Simulation summary

tetragonal Cd2NaP2Rb (P4mm, tetragonal) by HSE => calculated lowest direct bandgap 0.870 eV
orthorhombic O5Ta2 (Cmmm, orthorhombic), +1.2% shear strain between [100] and [010] by HSE => calculated lowest direct bandgap 4.219 eV; vs measured: unstrained O5Ta2 (Amm2): band gap = 4.0 eV (powder, diffuse reflectance)
trigonal HgMg3Se3Te (P3m1, trigonal), +2.4% biaxial strain in the (11-20) plane, other dimensions held by HSE => calculated lowest direct bandgap 1.101 eV, strain energy per atom 9.891 meV/atom, mean biaxial stress (tension positive) 2.206 GPa
orthorhombic PRbSe3 (Immm, orthorhombic) by SCAN+rVV10 => calculated lowest direct bandgap 1.097 eV
GeSi5 (Imm2), at 2 GPa by PBEsol+SOC => calculated lowest direct bandgap 0.884 eV
rhombohedral CaO6Sb2Sn (R3, rhombohedral) by TM => calculated lowest direct bandgap 3.141 eV
orthorhombic O4SnSr2 (Pbam, orthorhombic) by DD-RSH-CAM => calculated lowest direct bandgap 5.743 eV; vs measured: O4SnSr2 (Cmce): optical gap = 4.6 eV (roughly, at an unstated temperature, by optical absorption)
monoclinic Mo2SSe2Te (Pm, monoclinic), -1% biaxial strain in the (001) plane by MVS => calculated lowest direct bandgap 1.499 eV
trigonal Ca3SeTe2 (P-3m1, trigonal) by HSE => calculated lowest direct bandgap 3.355 eV
tetragonal As4BeCdGe2 (I-4, tetragonal), +1% uniaxial strain along [001] by HSE => calculated lowest direct bandgap 1.051 eV, strain energy per atom 0.568 meV/atom, stress along the uniaxial loading direction (positive for tension) 0.818 GPa
3R-WS2 (R3m) by r2SCAN+rVV10 => calculated lowest direct bandgap 1.968 eV; vs measured: smallest direct gap = 2.06 eV (3R, 77 K, A exciton transition energy, exciton binding not added)
orthorhombic MgO3Si (Ibam, orthorhombic), +1.12% shear strain between [001] and [010] by DD-r2SCANH => calculated lowest direct bandgap 9.273 eV; vs measured: unstrained MgO3Si (enstatite, Pbca): band gap = 8.8 eV (300 K, normal-incidence specular reflectance)
rhombohedral Ag2Cl6NaSc (R3, rhombohedral) by evGW0@r2SCAN => calculated lowest direct bandgap 5.505 eV
orthorhombic GeHfO8Si2 (Immm, orthorhombic) by DSH => calculated lowest direct bandgap 5.889 eV
triclinic CuInSeSnTe3 (P1, triclinic) by GGA-PBEsol => calculated lowest direct bandgap 0.223 eV
monoclinic In2N4ScY (C2/m, monoclinic) by mBJ => calculated lowest direct bandgap 2.846 eV